## Sc2Co (space group I4/mcm)
r²SCAN+rVV10 results
cell length a: 6.302 Å
lattice constant c: 5.601 Å
measured: a = 6.375, c = 5.616 Å (CuAl2 type)

## B20 RuGe (space group P2₁3, no. 198)
DFT-PBEsol results
cell length a: 4.832 Å
measured: a = 4.846 Å (FeSi type, x-ray diffraction)

## Ba₄Ge₃S₉Cl₂ (space group P6₃, no. 173)
rev-vdW-DF2 results
cell length a: 9.794 Å
lattice constant c: 12.043 Å
measured: a = 9.82, c = 12.054 Å (hexagonal)

## α-VIr (space group Cmmm)
BEEF-vdW results
cell length a: 5.828 Å
b lattice parameter: 6.768 Å
lattice constant c: 2.818 Å
measured: a = 5.791, b = 6.756, c = 2.796 Å (diffraction, on the paper's own axes)